Simulation summary

| Compound | Space group | Case | Theory | Volume [Å³/atom] | measured |
|---|---|---|---|---|---|
| orthorhombic RbYOTe | Pmm2, #25 | -1.5% (001) biaxial strain | PET-OMat-S+D3(BJ) (machine-learned potential) | 32.6 | - |
| LiCoMn3O8 | R-3m | - | PBE+U | 11.2 | - |
| Mg2H2GeO5 | Imm2 | - | PBEsol | 12.3 | - |
| cubic perovskite PbHfO<sub>3</sub> | - | P = 5 GPa | PBEsol | 13.6 | PbHfO3 (Pbam) at ambient pressure: volume = 14.10 Å³/atom (100 K, diffraction) |